Calculated properties

We ran LDA+U on the strontium magnesium copper fluoride SrMgCuF₈ in Cm and found that its largest on-site spin moment is 0.653 μB. When the neutral molybdenum vacancy (VMo) in HfMoGa₆ intermetallic in P4/mmm (32-atom cell) is calculated with r2SCAN meta-GGA (remark: doubtful: the average over energy may be far from the value at the Fermi level itself, and can even change the other way), the density of states within about 0.4 eV of the Fermi energy is 0.271 states/eV per atom. When a selenium substitutional on sulfur (SeS) (site 2 of 6) in KP₂BiS₆ in P2₁ (1 in 24) is calculated with HSE06 hybrid DFT, the computed widest band gap in the vicinity of the Fermi level is 3.138 eV and the computed energy gap between occupied and unoccupied states is 3.138 eV. In experiments on undoped KP2BiS6 (P21), the band gap is 2.3 eV (powder, 295 K, UV-vis diffuse reflectance). When Pd₂Au₃Sn₂ intermetallic in C2/m is calculated with r2SCAN+SOC (remark: doubtful: it includes the strain energy of another functional's geometry), the ΔEf is -0.22 eV atom⁻¹. We ran PBEsol+DMFT on TiVZn₄ intermetallic in P4/mmm and found that its computed bandgap is 0.00 eV. When the calcium cobalt fluoride CaCoF₄ in I4₁/a is calculated with r2SCAN+rVV10, the largest on-site spin moment is 2.653 μB. When the titanium zinc nitride Ti₃ZnN in R3̄m is calculated with HSE06 hybrid DFT, the density of states within about 0.4 eV of the Fermi energy is 0.477 states/eV per atom. We ran r2SCAN-L on La₂Ta₄Si₃GeC₂ in I4mm and found that its computed bandgap is 0.00 eV. When LaScAu₄In₂ intermetallic in R3̄m is calculated with DFT (PBEsol), the density of states within about 0.4 eV of the Fermi energy is 0.442 states/eV per atom. We ran r2SCAN meta-GGA on the (100) face of samarium titanium germanide SmTiGe in I4/mmm (4.0 Å film) (remark: doubtful: the cell isn't fully relaxed) and found that its density of states within about 0.2 eV of the Fermi energy is 1.348 states/eV per atom, its electron spin polarization in an energy window around EF is 76.28 % and its largest on-site spin moment is 5.731 μB. When Mg₃Au₂In₄ intermetallic in C2/m is calculated with HSE06 hybrid DFT, the density of states within about 0.4 eV of the Fermi energy is 0.263 states/eV per atom. We ran HSE06 hybrid DFT on the neutral silicon vacancy (VSi) (next to 8 Co and 2 Ni) in cobalt nickel silicide Co₃NiSi₂ in Pmn2₁ (24-atom cell) and found that its density of states within about 0.4 eV of the Fermi energy is 0.246 states/eV per atom, its electron spin polarization in an energy window around EF is -0.44 %, its total magnetic moment per cell is 16.27 μB and its largest on-site spin moment is 1.813 μB. We ran r2SCAN+rVV10 on a two-dimensional crystal of HfTiS₂Se₂ in Pm (1 layer) and found that its ionization potential (IP) is 5.88 eV. We ran r2SCAN+D3(BJ) on a two-dimensional crystal of TiSn₃S₃Se₅ in Pm (1 layer) and found that its ΔEf is -0.60 eV atom⁻¹. When the palladium nickel germanide PdNiGe in P6̄2m is calculated with MACE-MPA-0 (machine-learned potential), the GH is 49.79 GPa, the polycrystalline Young's modulus (Hill) is 134.9 GPa, the elastic stiffness coefficient c11 is 219.4 GPa, the elastic stiffness coefficient c12 is 112.7 GPa, the elastic stiffness coefficient c13 is 135.0 GPa and the elastic stiffness coefficient c33 is 188.8 GPa. We ran r2SCAN meta-GGA on a neutral calcium-on-gold antisite defect (CaAu) in CaAuAl intermetallic in Pnma (24-atom cell) and found that its density of states within about 0.4 eV of the Fermi energy is 0.451 states/eV per atom.